First-principles data

Measurements on SiO2 (rutile (stishovite), P42/mnm) find a highest zone-centre phonon of 967 cm⁻¹ (Raman scattering). Within r2SCAN meta-GGA, silicon(IV) oxide (SiO$_{2}$) in R$\bar{3}$c is found to have a frequency of the highest optical mode at q = 0 neglecting LO–TO splitting of 1190 cm⁻¹, an IR intensity ratio I$_{max}$(770–1250 cm⁻¹)/I$_{total}$(full spectrum) of 26 %, an IR intensity of the strongest mode between 770 and 1250 cm⁻¹ of 713 km/mol per formula unit, a total IR intensity per unit volume between 770 and 1250 cm⁻¹ of 64.01 km/mol per Å³ and a strongest IR peak position (770–1250 cm⁻¹) of 1055 cm⁻¹. Within r2SCAN meta-GGA, WSi$_{2}$N$_{4}$ in P6$_{3}$/mmc is found to have an atomic volume of 10 Å^3/atom. PdBi$_{2}$O$_{4}$ in P4/ncc was studied in DFT (PBEsol), where its modulus of rigidity equals 17 GPa and its elastic modulus (E) equals 47 GPa. Experiment gives BaWO4 (tetragonal, I41/a) a density of 6.35 g/cm³. Within r²SCAN+U, barium tungsten oxide-II is found to have a mass density of 7.17 g/cm³ and a signed distance to the hull of all other phases (positive above) of 30 meV/atom. In the lab, Mg2FeH6 (Fm-3m) shows a formation enthalpy of -247.2 kJ/mol. Within r2SCAN meta-GGA, dimagnesium iron hexahydride (Mg$_{2}$FeH$_{6}$) in Fm$\bar{3}$m is found to have a heat of formation of -0.3 eV per atom. CdGe$_{4}$Si$_{4}$S in R3m was studied in HSE06 hybrid DFT, where its calculated band gap E$_{g}$ equals 1.1 eV. The (111) surface of Mg6Sn2NH in Fm-3m was studied in r2SCAN meta-GGA, where its specific surface energy equals 0.6 J m-2. Within r2SCAN meta-GGA, NiFe$_{2}$ in P$\bar{3}$m1 is found to have a mass density of 8.23 g/cm³, a signed distance to the hull of all other phases (positive above) of 81 meV/atom, a cohesive energy E$_{c}$ of 4.66 eV per atom and a N(E$_{F}$) of 0.98 per eV per atom.